Calculated properties

crystal  symmetry  method  average volume per atom [A^3/atom]  experimental value
Li4Fe3CrO8  R-3m  r2SCAN+U  9.0  -
OH3Br  R3m  DFT-PBE  16.9  -
CsLiCd3O4  Cm  DFT-r2SCAN  16.0  -
Ca3Cu2Mn3O12  P1  r2SCAN+U  11.6  -
Li3Ti4O9  Cm  DFT-r2SCAN  9.9  -
BaPbF6  R-3  r2SCAN+rVV10  14.6  BaPbF6 (R-3m): volume 15.08 Å³/atom (diffraction)
Cu(OH)F  P21/c  PBE0  9.9  volume 9.87 Å³/atom (diffraction)
LiMgN  P3m1  DFT-r2SCAN  10.4  -
rhombohedral YOCl  -  DFT-r2SCAN  19.9  YOCl (P4/nmm): volume 16.75 Å³/atom (diffraction)
NbNS  P3m1  r2SCAN+rVV10  16.5  -
PON  I-4m2  DFT-r2SCAN  13.1  -
wurtzite MgTe  P63mc  DFT-r2SCAN  33.8  volume 33.00 Å³/atom (diffraction)
BaHgGeSe4  I-4  DFT-PBE  31.1  BaHgGeSe4 (Ama2): volume 29.65 Å³/atom (153 K, diffraction)
La2Fe5Ge2  R-3m  DFT-r2SCAN  17.2  -
Cs2TlFeF6  Fm-3m  r2SCAN+U  19.6  -
Na8Pd9Pb3  R-3m  DFT-r2SCAN  20.1  -